Simulation summary

Task: estimate the revTPSS result for MgNiSc2 (P4/mmm) (remark: doubtful: it includes the strain energy of another functional's geometry).
Answer: ΔHf -0.3 eV/atom

Task: estimate the HSE result for LiCaBN2 (I-4m2).
Answer: crystallographic density Dx 1.767 g/cm^3, mean nearest-neighbor separation 1.725 Å, lattice parameter along the a axis 4.244 Å, lattice parameter c 8.956 Å and mean Ca-site bond distance (CN = 4) 2.306 Å

Task: estimate the SCAN+rVV10 result for SnSi4O9 (C2).
Answer: ΔHf -2.8 eV/atom

Q: What does GGA-PBEsol give for NiPdV6 (Pm-3)?
A: The atomic volume is 13 Å³ per atom.

Q: What does r2SCAN+SOC give for HfPRh (Pnma)?
A: The density of states N(E) averaged over approximately EF ± 0.4 eV is 0.191 states/eV per atom.

Q: What does LDA give for Fe2MnNi2Pt (P4mm) (remark: doubtful: it includes the strain energy of another functional's geometry)?
A: The ΔHf is 0.0 eV/atom.

Task: estimate the LAK result for MgPbTe4Zn2 (Amm2).
Answer: computed band gap Eg 0.7 eV

Task: estimate the GGA-PBEsol result for LaLi3Sb2 (P-3m1).
Answer: crystallographic density Dx 4.996 g/cm^3, mean nearest-neighbor separation 2.849 Å, lattice parameter along the a axis 4.590 Å, lattice parameter c 7.345 Å and mean La-site bond distance (CN = 14) 3.514 Å

Q: What does GGA-PBEsol give for O8SrTiV2 (C2/m)?
A: The CBM effective mass is 1.09 m_0.

Task: estimate the r²SCAN result for Co2Cu3Pt3 (Pm).
Answer: density of states N(E) averaged over approximately EF ± 0.2 eV 0.580 states/eV per atom, spin polarisation in the vicinity of the Fermi level -41.01 % and max. atomic spin moment ms 2.199 Bohr magnetons

Task: estimate the rev-vdW-DF2 result for zinc indium selenide (R3m).
Answer: atomic volume 27 Å³ per atom
As measured, ZnIn2Se4 (I-4) has a volume of 26.60 Å³/atom (diffraction).

Q: What does r2SCAN+rVV10 give for silver aluminum sulfide (P3m1)?
A: The computed direct gap Eg,dir is 2.396 eV.
In the lab, AgAlS2 (chalcopyrite, I-42d) shows a band gap of 3.13 eV.

Q: What does TM give for BaCdSb2 (P4/nmm) (remark: doubtful: it includes the strain energy of another functional's geometry)?
A: The ΔHf is -0.7 eV/atom.

Q: What does PET-OMat-S (machine-learned potential) give for FePd2Ni6 (C2/m) (remark: without LO-TO splitting)?
A: The highest optical phonon frequency at Γ is 257 cm-1.

Q: What does HSE06+D3(BJ) give for Br6Li2Te (R-3) (remark: doubtful)?
A: The CBM effective mass is 1.03 m_0.

Q: What does PBEsol+SOC give for Al4CoFeO8 (F-43m) (remark: not the ground state)?
A: The net magnetic moment μ is 0.5 μ_B/atom.

Task: estimate the optPBE-vdW result for Ca2Al3Ga5 (Amm2).
Answer: density of states N(E) averaged over approximately EF ± 0.2 eV 0.244 states/eV per atom and configurational energy (C222 ordering taken as zero) 40.47 meV/atom

Q: What does r²SCAN give for PtCu3 (Pm-3m)?
A: The lattice parameter along the a axis is 3.685 Å, the crystallographic density Dx is 12.80 g/cm^3, the mean nearest-neighbor separation is 2.605 Å, the d_min(Pt–first shell) is 2.605 Å and the maximum distance from Pt to its first-shell neighbors is 2.605 Å.
In the lab, it shows a = 3.68 Å (cP4).

Q: What does PBE0 give for Ag2PbSiO4 (I-4)?
A: The computed band gap Eg is 3.4 eV.

Task: estimate the HSE12s result for BaIrO2 (Cmcm) (+2% (010) biaxial strain, out-of-plane dimension fixed).
Answer: density of states N(E) averaged over approximately EF ± 0.2 eV 0.373 states/eV per atom and mean biaxial stress (tension positive) 3.920 GPa

Task: estimate the r²SCAN result for silver gallium selenide (Aem2).
Answer: ΔHf -0.5 eV/atom
When AgGaSe2 (I-42d) is measured, the formation enthalpy is -239.4 kJ/mol (298 K, EMF).

Task: estimate the GGA-PBEsol result for C2Se2SnTi3 (P3m1) (pressure: 4 GPa).
Answer: density of states N(E) averaged over approximately EF ± 0.2 eV 0.362 states/eV per atom

Task: estimate the WC result for AsFeNi (P-62m) (up-up-down magnetic order) (remark: doubtful).
Answer: total energy with respect to the ferromagnetically initialised state -11.21 meV per Fe atom

Task: estimate the rev-vdW-DF2 result for SbOBr3 (C2/m).
Answer: computed direct gap Eg,dir 0.373 eV

Task: estimate the rVV10 result for C28H16N2 (C2/c) (pressure: 4.5 GPa) (remark: without LO-TO splitting).
Answer: highest optical phonon frequency at Γ 3197 cm-1

Q: What does Stillinger-Weber (force field) give for ordered Hg0.25Zn0.75S (P3m1) ((0001) in-plane biaxial strain of -1%)?
A: The atomic volume is 21 Å³ per atom.

Q: What does r2SCAN+D3(BJ) give for Ba2BiS8Sb3 (Cm)?
A: The ΔHf is -1.0 eV/atom.

Q: What does LDA give for Cd2GaLiSe4 (I-4)?
A: The lowest optical-branch frequency at the BZ center (negative for an imaginary mode) is 48.26 cm-1.

Q: What does GGA-PBEsol give for VAu2 (P6/mmm) (on the lattice of NbAu2) (remark: doubtful: a missing or small moment may come from starting with too little spin, or none)?
A: The density of states N(E) averaged over approximately EF ± 0.2 eV is 0.774 states/eV per atom, the ⟨vF⟩ is 2.832 10⁵ m/s, the modulus of rigidity (Hill average) is 36.78 GPa, the modulus of elasticity (Hill average) is 101.6 GPa, the C11 is 221.7 GPa and the C12 is 167.4 GPa.

Q: What does r²SCAN give for Al5As5InSb (P3m1)?
A: The strong-absorption edge at α = 10 × 10⁴ cm⁻¹ is 2.859 eV, the R(589 nm) is 30.71 %, the index of refraction n for 589 nm light is 3.483, the extinction coefficient k at 589 nm is 0.092, the index of refraction n for 193 nm light is 1.288 and the extinction coefficient k at 193 nm is 2.643.

Q: What does r²SCAN give for CuIn5S4Se4 (P-42m)?
A: The lowest optical-branch frequency at the BZ center (negative for an imaginary mode) is 43.68 cm-1.

Q: What does optB88-vdW give for Zr5Bi4 (P63/mcm) (remark: doubtful: it includes the strain energy of another functional's geometry)?
A: The ΔHf is -0.3 eV/atom.